Calculated properties

Within r2SCAN meta-GGA, Al5B2P7 [#160] (at a pressure of 2 GPa) is found to have a volume per atom of 17.7 Å³/atom.
Within GGA-PBEsol, AlNbZn2 [#123] is found to have a volume per atom of 14.8 Å³/atom.
MgPbMo2O8 [I-4] was studied in MACE-MPA-0 (machine-learned potential), where its volume per atom equals 13.7 Å³/atom.
Within GGA-PBEsol, AuRhTaZn [#119] is found to have a volume per atom of 15.1 Å³/atom.
When unstrained V5Ge3 (P63/mcm) is measured, the volume is 14.23 Å³/atom (diffraction). Within r2SCAN meta-GGA, V5Ge3 [P63/mcm] (+3% biaxial strain in the (0001) plane) (remark: doubtful) is found to have a volume per atom of 14.9 Å³/atom.
Within rev-vdW-DF2, S3W [#60] (at a pressure of 0.5 GPa) is found to have a volume per atom of 23.7 Å³/atom.
Within r2SCAN+rVV10, AgFePd3 [#63] is found to have a volume per atom of 14.7 Å³/atom.
Within PET-MAD-S 1.6 (machine-learned potential), As5PSc6 [#12] is found to have a volume per atom of 20.3 Å³/atom.
AgO7ScV2 [#5] (under uniaxial strain of -2.4% in the [100] direction) was studied in r2SCAN meta-GGA, where its volume per atom equals 13.7 Å³/atom.
Within r2SCAN meta-GGA, AsCa2Cs2P [#119] is found to have a volume per atom of 36.1 Å³/atom.
Within rVV10, C4H9As7 [#11] is found to have a volume per atom of 15.8 Å³/atom.
When HfSiO4 (I41/amd) is measured, the volume is 10.73 Å³/atom (diffraction). Within MACE-MPA-0 (machine-learned potential), HfSiO4 [Cmmm] is found to have a volume per atom of 10.2 Å³/atom.
Ag5PdAl9 [R3] (+3.6% biaxial strain in the (10-10) plane) was studied in GGA-PBEsol, where its volume per atom equals 17.7 Å³/atom.
S2Sn [#14] (under biaxial strain of -3% in the (100) plane) was studied in r2SCAN+D3(BJ), where its volume per atom equals 26.0 Å³/atom.
FeNi9Cu2 [P4/mmm] (+2.4% uniaxial strain along [001]) was studied in GGA-PBEsol, where its volume per atom equals 10.6 Å³/atom.
Measurements on CH2ClI (Pna21) find a volume of 20.71 Å³/atom (180 K, diffraction). Within rVV10, CH2ClI [#33] is found to have a volume per atom of 19.2 Å³/atom.
Within r2SCAN+rVV10, AlTa2V3 [#123] is found to have a volume per atom of 15.1 Å³/atom.
Within HSE06 hybrid DFT, Ni5Rh3 [#119] (remark: doubtful) is found to have a volume per atom of 12.4 Å³/atom.
B2O6SnV [#148] (under uniaxial strain of -0.8% in the [0001] direction) was studied in SevenNet-l3i5 (machine-learned potential), where its volume per atom equals 11.0 Å³/atom.
Within r2SCAN meta-GGA, Cd4Cs2KRbSb4 [#12] (at a pressure of 2 GPa) is found to have a volume per atom of 35.3 Å³/atom.
Within GGA-PBEsol, CuO3Sc [#167] is found to have a volume per atom of 9.8 Å³/atom.
PbSe3TeZn3 [#25] was studied in r2SCAN meta-GGA, where its volume per atom equals 27.8 Å³/atom.
Pd2Fe3Ni2 [R3m] was studied in GGA-PBEsol, where its volume per atom equals 12.2 Å³/atom.
GaO3Sn [#162] was studied in vdW-DF3-opt1, where its volume per atom equals 14.7 Å³/atom.